fluorite-type cobalt disilicide (110) surface, 7.5 Å slab | PBEsol | average nearest-neighbor distance 2.295 Å | vertical distance between the film's topmost and bottommost nuclei 5.713 Å | shortest nearest-neighbor distance 2.292 Å
WSSe, nanosheet | HSE06 (remark: doubtful) | ionization potential (IP) 5.53 eV
Hf2ZrS2Se4, Nb(Hf) defect (next to 1 S and 5 Se) in a sheet, 1 out of 6 | PET-OMat-S+D3(BJ) (machine-learned potential) | energy of substitution 2.07 eV
La2CuO4 (Cmce) | LDA+U | density of states within about 0.4 eV of the Fermi energy 0.136 states/eV per atom
ScGe2SbTe5 (P3m1), Hf substituting for Sc, 1 in 4 | PBE (remark: doubtful: it includes the strain energy of another functional's geometry) | energy of substitution 1.33 eV
NbWS4 (C2/m, #12), nanosheet, 1-layer-thick film | PBE+D3(BJ) | ΔEf -0.94 eV/atom
SrAg2As2 (P4/nmm, #129) | PBEsol | atomic volume 21.5 A^3/atom
MgPb2SSe2 (P-3m1, #164), neutral H(i) defect, 24-site supercell, all Δμ = 0 relative to the elemental phases | PBE (remark: doubtful) | ΔEf 1.59 eV
GeSiCSn (R3m), (11-20) surface, 3.8 Å film | r2SCAN | electron affinity 4.04 eV
monoclinic hafnium oxide (P21/c, #14) | PBE (remark: doubtful: it includes the strain energy of another functional's geometry) | ΔEf -3.61 eV/atom; vs experimental value: formation enthalpy = -1144.7 kJ/mol (monoclinic, 298 K)
ScGaAl2O6 (Cm, #8), neutral V(Al) defect (site 1 of 2), 30-site supercell, all Δμ = 0 relative to the elemental phases | revPBE (remark: doubtful: it includes the strain energy of another functional's geometry) | ΔEf 11.93 eV
CoPtNi (P3m1, #156) | PBEsol | calculated energy gap 0.00 eV
CdGeCl6, nanosheet | PBE (remark: doubtful) | hole effective mass (harmonic mean over directions) 2.447 m0
silver(II,III) oxide (P21/c, #14) | PBEsol | atomic volume 12.9 A^3/atom; vs experimental value: volume = 12.84 Å³/atom (diffraction)
niningerite (magnesium sulfide), (110)-oriented surface, 5.5 Å slab | PBE+D3(BJ) | electron affinity 4.24 eV
In6Ga4P6Sb3As (Pm, #6) | PET-MAD-S 1.6 (machine-learned potential) | atomic volume 26.4 A^3/atom